r2SCAN, at 300 K with vibrations run on HfNb3C4 [R-3m, rhombohedral] finished: mean atomic volume at T = 300 K (r²SCAN, lattice vibrations included) = 11.63 Å^3/atom
r2SCAN, at 300 K with vibrations run on zinc-blende CdS [F-43m] finished: mean atomic volume at T = 300 K (r²SCAN, lattice vibrations included) = 25.52 Å^3/atom; vs experiment: volume = 24.81 Å³/atom (diffraction)
r2SCAN, at 300 K with vibrations run on β-magnesium pyrovanadate finished: mean atomic volume at T = 300 K (r²SCAN, lattice vibrations included) = 12.26 Å^3/atom; vs experiment: volume = 12.13 Å³/atom (diffraction)
r2SCAN, at 300 K with vibrations run on Mg4ZnSe5 [R3m] finished: mean atomic volume at T = 300 K (r²SCAN, lattice vibrations included) = 25.75 Å^3/atom
r2SCAN, at 300 K with vibrations run on NaNb3O8 [P21/c] finished: mean atomic volume at T = 300 K (r²SCAN, lattice vibrations included) = 12.34 Å^3/atom; vs experiment: NaNb3O8 (Pmmn): volume = 14.05 Å³/atom (diffraction)
r2SCAN, at 300 K with vibrations run on orthorhombic dicalcium silicide [Pnma, orthorhombic] finished: mean atomic volume at T = 300 K (r²SCAN, lattice vibrations included) = 27.95 Å^3/atom
r2SCAN, at 300 K with vibrations run on Ba2TaN3 [C2/c, monoclinic] finished: mean atomic volume at T = 300 K (r²SCAN, lattice vibrations included) = 20.51 Å^3/atom
r2SCAN, at 300 K with vibrations run on D03-ordered Fe3Co finished: mean atomic volume at T = 300 K (r²SCAN, lattice vibrations included) = 11.56 Å^3/atom